MACE-MPA-0 (machine-learned potential) predicts that GaAlCO (P3m1) (remark: doubtful: it relaxed to a cell whose proportions differ from the given one's by over 8%) has a lowest zone-center optical phonon frequency (negative if imaginary) of 131.9 cm^-1.
MACE-MPA-0 (machine-learned potential) predicts that Ba8Sb4OH2 (I4/mmm, tetragonal) has a formation energy of -1.19 eV/atom.
PBE predicts that ZrNiGe2 (Pmn2_1, orthorhombic) (+2% biaxial strain in the (010) plane) has a N(E) within ~0.2 eV of E_F of 0.411 states/eV per atom.
PBEsol gives SnSiC2 (P3m1) (-1.2% biaxial strain in the (0001) plane) a harmonic mean of the directional hole effective masses of 0.453 m0.
r2SCAN gives K2PtC2 (P-3m1) (+2% uniaxial strain along [11-20]) a strain averaged over the two transverse directions of -0.523 %.
PBEsol predicts that α-cristobalite GeO2 (P41212) (-1.6% biaxial strain in the (110) plane) has an atomic volume of 14.5 Å3/atom. As measured, unstrained GeO2 (P42/mnm) has a volume of 9.22 Å³/atom (diffraction).
LDA gives CdHgV2O7 (C2, monoclinic) an atomic volume of 13.6 Å3/atom.
LDA gives ScGe2SbTe5 (P3m1, trigonal) (+2.4% biaxial strain in the (0001) plane) a calculated band-gap energy of 0.27 eV.
PBE gives Au2ZnSnTe4 (I-42m, tetragonal) (+3.38% shear strain between [110] and [001]) (remark: doubtful: it includes the strain energy of another functional's geometry) a total energy per atom referenced to zero strain of 2.518 meV atom⁻¹.
PBEsol gives Pt3Fe (R-3m, rhombohedral) a magnetic moment of 0.89 μ_B/atom. When Pt3Fe (disordered fcc, Fm-3m) is measured, the saturation moment per atom is 1 μB (disordered by cold working, low temperature).
HSEsol gives AlB3P4 (Pmm2, orthorhombic) a calculated E_g (direct) of 0.808 eV.
PET-OMAD-S (machine-learned potential) gives MgZnO2 (P-4m2, tetragonal) an atomic volume of 11.9 Å3/atom.
rigid-ion Morse (force field) predicts that tetragonal perovskite BaTiO3 (-1.5% uniaxial strain along [001]) (remark: doubtful) has an atomic volume of 12.8 Å3/atom. Measurements on unstrained BaTiO3 (P4mm) find a volume of 12.81 Å³/atom (298 K, diffraction).
rev-vdW-DF2 gives trigonal Te (P3221) (-1.6% biaxial strain in the (0001) plane) a calculated band-gap energy of 0.00 eV. As measured, unstrained Te (P3121) has a band gap of 0.33 eV (298 K).
PW91 gives TaNbB2 (Pm, monoclinic) a N(E) within ~0.4 eV of E_F of 0.218 states/eV per atom.
PBEsol gives cubic perovskite SrVO3 (spins alternating (111) planes) (remark: doubtful) a magnetic moment of 0.00 μ_B/atom.